First-principles data

[HISS] GaAlPSb [Cm], (010) surface, 8.2 Å thick film: ionization potential = 5.46 eV
[HSE06+D3(BJ)] Bi2O2BrI [P4mm], 2D sheet, 2 monolayers (remark: doubtful): ionization potential = 7.12 eV
[r2SCAN+SOC] Sc3AsTe3 [P21/m], (010) surface, 9.9 Å thick film: ionization potential = 5.26 eV
[DFT (PBEsol)] SrO (strontium oxide) [P63/mmc], (10-11) surface, 14.9 Å thick film: ionization potential = 4.48 eV
[r2SCAN+rVV10] NiCl2 (nickel chloride) [P63mc], 2D sheet, 1L: ionization potential = 7.26 eV
[DFT (r2SCAN)] In4PAs3 [Cm], (010) surface, 4.3 Å thick film: ionization potential = 5.40 eV
[DFT (r2SCAN)] ZnO (zinc oxide) [Pbca], (100) surface, 8.2 Å thick film: ionization potential = 5.68 eV [experimental value: ZnO (P63mc): ionisation energy 7.47 eV]
[DFT (r2SCAN)] ZrS3 (zirconium sulfide), 2D sheet: ionization potential = 6.33 eV
[hybrid DFT (HSE06)] CsCaBr3 (cesium calcium bromide) [Cmcm], (100) surface, 8.6 Å thick film: ionization potential = 6.61 eV
[N12] RhGeTe [Pbca], (100) surface, 9.5 Å thick film: ionization potential = 4.47 eV
[hybrid DFT (HSE06)] In3AlN3P [Cm], (010) surface, 7.1 Å film: ionization potential = 4.51 eV
[TASK] anatase TiO2 [I41/amd], (101) surface, 14.0 Å film: ionization potential = 7.75 eV [experimental value: ionisation energy 8.07 eV ((101) face, photoelectron spectroscopy)]
[DFT (PBEsol)] β-PbO2 [P42/mnm], (001) surface, 3.4 Å film: ionization potential = 7.82 eV
[DFT (PBEsol)] MoSSe, P replacing S in a sheet, 1 out of 12 (remark: doubtful): ionization potential = 5.92 eV
[DFT (r2SCAN)] MgCd2STe2 [P3m1], (11-20) surface, 11.0 Å thick film: ionization potential = 5.81 eV
[HISS] CdSbP [C2], (100) surface, 4.4 Å thick film: ionization potential = 5.06 eV
[WC] K2HOCl [P21/m], (010) surface, 8.3 Å thick film: ionization potential = 4.61 eV
[hybrid DFT (HSE06)] ScAuSnS2Se [Cmcm], (010) surface, 14.0 Å film: ionization potential = 5.26 eV
[DFT (r2SCAN)] InGaAsSb [P2221], (110) surface, 8.6 Å thick film: ionization potential = 4.94 eV
[DFT (r2SCAN)] Cd4Se3Te [R3m], (11-20) surface, 10.9 Å thick film: ionization potential = 5.75 eV
[DFT (PBEsol)] Sr2TeH2 [I4/mmm], (100) surface, 8.2 Å thick film: ionization potential = 2.41 eV
[r2SCAN+D3(BJ)] PdSe6I2, 2D sheet: ionization potential = 5.75 eV
[DFT (PBEsol)] SrLaAgSe3 (strontium lanthanum silver selenide) [P21/m], (001) surface, 9.7 Å thick film: ionization potential = 4.83 eV
[hybrid DFT (HSE06)] Na2Li2HfO4 (sodium lithium hafnium oxide) [C2/m], (001) surface, 18.4 Å thick film: ionization potential = 5.07 eV
[DFT (r2SCAN)] Ca3SnSe4 (calcium tin selenide), film with its surfaces parallel to the (110) planes, approximately 12 Å thick, {100} in cubic notation, with zinc replacing the outermost calcium: ionization potential = 5.38 eV
[DFT (PBEsol)] InSb [P42/mnm], (001) surface, 11.6 Å film: ionization potential = 4.55 eV [experimental value: InSb (F-43m): ionisation energy 4.9 eV]
[DFT (r2SCAN)] Hg3S2Se [Cc], (010) surface, 6.3 Å thick film: ionization potential = 5.67 eV
[hybrid DFT (HSE06)] In3GaP3Sb [Amm2], (010) surface, 8.4 Å thick film: ionization potential = 4.89 eV
[r2SCAN+rVV10] half-Heusler NbCoGe, (110) surface, 18.0 Å thick film: ionization potential = 4.39 eV
[DFT (PBEsol)] La2NBi [P4/nmm], (100) surface, 9.5 Å film: ionization potential = 2.96 eV
[SG4] AlB3As4 [R3m], (11-20) surface, 7.0 Å thick film: ionization potential = 5.00 eV
[r2SCAN+D3(BJ)-ATM] ZnInNO [Pca21], (100) surface, 14.7 Å thick film: ionization potential = 5.53 eV